Calculated properties

RbKMg2BiSb in Aem2 was studied in r2SCAN meta-GGA, where its cell volume per atom equals 34.0 Å³ per atom. L12 GeNi3 was studied in r2SCAN meta-GGA, where its cell volume per atom equals 11.0 Å³ per atom. rhombohedral CCuPS in R3m (ordered R3m structure with 40% unlike-atom pairs) was studied in DFT (PBEsol), where its cell volume per atom equals 19.2 Å³ per atom. triclinic C4Cl4S3 in P-1 was studied in optPBE-vdW, where its cell volume per atom equals 21.5 Å³ per atom. In experiments on it, the volume is 21.18 Å³/atom (180 K, diffraction). Within PET-MAD-S 1.6 (machine-learned potential), monoclinic Ag3Au8 in C2/m ((001)-plane biaxial strain: +1.5%) is found to have a cell volume per atom of 17.9 Å³ per atom. UV2 in Fd-3m (+1.5% uniaxial strain along [001]) was studied in N12, where its cell volume per atom equals 15.9 Å³ per atom. tetragonal Fe4Ir3Ni in I4/mmm was studied in DFT (PBEsol) (remark: not the ground state), where its cell volume per atom equals 12.1 Å³ per atom. tetragonal Cs2I6LiLu in P4/mmm (ordered P4/mmm structure with 33% unlike-atom pairs) was studied in r2SCAN meta-GGA, where its cell volume per atom equals 44.2 Å³ per atom.